Calculated properties

Task: estimate the HSEsol result for BiO$_6$Sc$_2$Ti [R3].
Answer: calculated electronic band gap 0.87 eV

Q: What does HSE06@PBE give for MoSe$_2$Te$_2$W [P3m1] (+2.25% biaxial strain parallel to (0001)) (remark: doubtful: the step to a band edge, which was taken from another method's bands, may not hold here)?
A: The calculated minimum vertical band gap is 0.775 eV.

In the lab, NSc (Fm-3m) shows a volume of 10.94 Å³/atom (diffraction).
Q: What does DFT-PBE give for layered hexagonal NSc (P63/mmc symmetry prior to optimization)?
A: The V/N is 13.6 Å³/atom.

Q: What does DFT-PBEsol give for Ca$_2$Cl$_7$Cs$_3$ [I4/mmm]?
A: The electron band mass is 0.42 m0.

Experiment gives unstrained BiSbSe2Te (alloy, R-3m) a band gap of 0.16 eV (300 K, onset of infrared transmittance).
Q: What does DFT (LDA) give for BiSbSe2Te [R3m] (+0.75% biaxial strain in the (0001) plane)?
A: The calculated minimum vertical band gap is 0.189 eV.

Task: estimate the PET-OMat-S (machine-learned potential) result for GaTi$_2$ [P6$_3$/mmc] (under 2.5 GPa).
Answer: lowest zone-center optical phonon frequency (negative if imaginary) 95.49 cm^-1

Q: What does DFT-PBEsol give for BiCdGeN [P3m1]?
A: The lowest zone-center optical phonon frequency (negative if imaginary) is 46.61 cm^-1.

Q: What does PET-OMAD-S+D3(BJ) (machine-learned potential) give for O$_5$TaV [P2$_1$/m] (+3.6% (001) biaxial strain, out-of-plane dimension fixed)?
A: The E$_{strained}$ − E$_{unstrained}$ is 26.88 meV/atom and the average in-plane stress (tensile positive) is 9.450 GPa.